Computed values

## CrHfCN in P21/c
MACE-MPA-0 (machine-learned potential) results
shear modulus (Hill average): 130.2 GPa
Young's modulus (Hill average): 327.4 GPa
highest zone-centre vibration of the computed cell: 659.3 cm⁻¹
energy relative to the I-4m2 order: 16.89 meV/atom
Poisson's ratio (Hill average): 0.257
longitudinal speed of sound in a polycrystal: 6.189 km/s

## CoNi2Sb8 in P-1
LDA results
calculated band gap: 0.00 eV

## η-AuSn$_4$ in Ccce, No. 68, +1% uniaxial strain parallel to [010]
r2SCAN results
lattice constant a: 6.469 Å
lattice constant b: 12.16 Å
lattice constant c: 6.518 Å
density: 8.705 g/cm³
mean distance to the nearest neighbour: 2.892 Å
shortest distance from Sn to its first shell of neighbours: 2.892 Å
lab value: AuSn4 (Ccce): a = 6.547, b = 11.757, c = 6.496 Å (X-ray diffraction, on the paper's own axes); unstrained AuSn4 (Aea2): density = 8.931 g/cm³ (297.8 K, specific gravity of alloy at this composition)

## Ag$_2$CdGeTe$_3$S in Cm, No. 8, 50% unlike-species pairs, Cm ordering
r2SCAN results
volume: 29.7 Å³ per atom

## Sc$_2$CoGaGe in C2/m, No. 12
PBEsol results
volume: 16.8 Å³ per atom

## InCrFCl$_2$ in P4/mmm, No. 123, moments aligned ↑↑↓
r2SCAN results
magnetic moment: 0.27 μB per atom

## AgAl$_2$S$_4$ in P$\bar{4}$2m, No. 111, (001)-plane biaxial strain: +1%
N12 results
volume: 21.6 Å³ per atom

## MnCoGe in Pnma, No. 62
PBEsol results
density of states within about 0.4 eV of the Fermi level: 0.617 states/eV per atom
spin polarisation near the Fermi level: -31.74 %
largest spin moment on one atom: 2.968 μB
lab value: ordered moment = 3.54 μB (for Mn, 1.2 K, neutron powder diffraction)

## NaCuSe in P6$_3$/mmc, No. 194
SevenNet-l3i5 (machine-learned potential) results
bulk modulus: 41 GPa

## SrMnIn$_3$ in Pm$\bar{3}$m, No. 221
r2SCAN results
elastic Debye temperature: 219.2 K

## Ag$_2$HfS$_2$Se in C2/m, No. 12, +2% uniaxial strain parallel to [010]
r2SCAN results
volume: 22.9 Å³ per atom

## Li$_3$LaAs$_2$ in P$\bar{3}$m1, No. 164
PBEsol results
onset of strong absorption (10 per μm): 1.102 eV
reflectance at 589 nm: 41.06 %
refractive index at 589 nm: 3.909
extinction coefficient at 589 nm: 1.560
refractive index at 193 nm: 1.152
extinction coefficient at 193 nm: 2.290

## Mn$_5$Fe in Amm2, No. 38
r2SCAN results
volume: 10.3 Å³ per atom

## IBrCl$_2$ in P$\bar{1}$, No. 2
vdW-DF-C09 results
electron effective mass: 0.45 electron masses

## CsAgO$_2$ in Pmmm, No. 47
PBEsol results
bulk modulus: 45 GPa

## LaAg2Cd2 in I4/mmm
PBEsol results
volume: 23.2 Å³ per atom

## AlPb2NbO6 in Amm2
PBEsol results
formation energy: -2.25 eV per atom

## Xe in P63/mmc
rev-vdW-DF2 results
shear modulus (Hill average): 1.97 GPa
Young's modulus (Hill average): 4.91 GPa
elastic constant C11: 6.01 GPa
elastic constant C12: 2.35 GPa
elastic constant C13: 1.28 GPa
elastic constant C33: 7.25 GPa

## La$_2$FeGe$_4$ in Amm2, No. 38
PET-OMat-S (machine-learned potential) results
shear modulus (Hill average): 41.14 GPa
Young's modulus (Hill average): 103.0 GPa
Poisson's ratio (Hill average): 0.252
longitudinal speed of sound in a polycrystal: 4.295 km/s
transverse speed of sound in a polycrystal: 2.474 km/s
elastic Debye temperature: 291.8 K

## Ti$_3$Co$_{13}$ in P$\bar{6}$m2, No. 187
MACE-MPA-0 (machine-learned potential) results
elastic constant C44: 62.37 GPa
Poisson's ratio (Hill average): 0.315
longitudinal speed of sound in a polycrystal: 5.770 km/s
transverse speed of sound in a polycrystal: 3.000 km/s
elastic Debye temperature: 442.2 K

## In$_2$CuMnS$_4$ in Amm2, No. 38
HSE06 results
magnetic moment: 0.53 μB per atom

## Zr$_5$RuFe$_4$ in P4/mmm, No. 123, at the lattice parameters of Ti$_5$RuFe$_4$
PBEsol+DMFT results
largest lasting moment of a d shell in the paramagnet: 0.184 μB
largest instantaneous moment of a d shell: 1.615 μB
mass enhancement of the quasiparticles: 1.258

## Ti$_2$Ta$_2$CoAl$_7$ in Imm2, No. 44
r2SCAN results
magnetic moment: 0.10 μB per atom

## Sc5Co4Pb in P4/mmm
SevenNet-l3i5 (machine-learned potential) results
elastic constant C44: 16.06 GPa
Poisson's ratio (Hill average): 0.390
longitudinal speed of sound in a polycrystal: 4.589 km/s
transverse speed of sound in a polycrystal: 1.951 km/s
elastic Debye temperature: 254.1 K

## CaRuAs in P4/nmm
rVV10 results
remark: without LO-TO splitting
highest zone-center phonon: 227 cm⁻¹

## CoRuP2 in P21/m, +1% uniaxial strain along [010]
PBEsol results
density of states within about 0.2 eV of the Fermi level: 0.360 states/eV per atom

## tetrataenite (FeNi), uniaxial ε_[001] = +2.4%, ε$_⊥$ = 0
WC results
magnetic moment: 1.59 μB per atom
lab value: unstrained FeNi (alloy, Fm-3m): saturation moment per atom = 1.64 μB (magnetic induction)

## Ti$_3$V$_3$CN$_5$ in P3m1, No. 156
MACE-MPA-0 (machine-learned potential) results
shear modulus (Hill average): 138.0 GPa
Young's modulus (Hill average): 354.0 GPa
elastic constant C11: 432.6 GPa
elastic constant C12: 161.9 GPa
elastic constant C13: 205.1 GPa
elastic constant C33: 434.0 GPa

## alpha-PbO2-type magnesium hydride
vdW-DF-C09 results
elastic Debye temperature: 733.7 K

## Hf5ZrSe8 in P1, -0.5% uniaxial strain along [001]
r2SCAN results
volume: 22.0 Å³ per atom

## In$_3$Ga$_5$Se$_5$S$_3$ in P3m1, No. 156
PET-OMat-S+D3(BJ) (machine-learned potential) results
formation energy: -0.56 eV per atom

## Co$_3$Ni in P6$_3$/mmc, No. 194
PBEsol results
formation energy: -0.02 eV per atom